Computed values

| compound | space group | functional | average volume per atom [Å³/atom] | lab value |
|---|---|---|---|---|
| Cs₂NiSb₂ | Pmma | r2SCAN | 41 | - |
| hexagonal C40 TiSi₂ | - | PBE | 14 | TiSi2 (Fddd): volume 14.14 Å³/atom (diffraction) |
| Cs2KSbBr6 | Fm-3m | HSEsol | 40 | - |
| KYbO2 | P63/mmc | LDA | 14 | - |
| AuCrF₅ | C2/c | r2SCAN+U | 14 | - |
| ScAu2Al | Fm-3m | PBE | 18 | - |
| V₃Te | Pm3̄n | PBEsol | 14 | - |
| Na₄SnSe₄ | P4̄2₁c | PBE | 28 | - |
| Cs2CuFeBr6 | I4/mmm | r2SCAN+rVV10 | 29 | - |
| ordered FeSe₀.₅S₀.₅ | P6̄m2 | r2SCAN | 17 | - |
| AgPb₂YSe₄ | C2/m | r2SCAN+rVV10 | 26 | - |
| vacancy-ordered double perovskite Rb₂SnI₆ | P4/mnc | PBE | 46 | Rb2SnI6 (Fm-3m): volume 43.36 Å³/atom (diffraction) |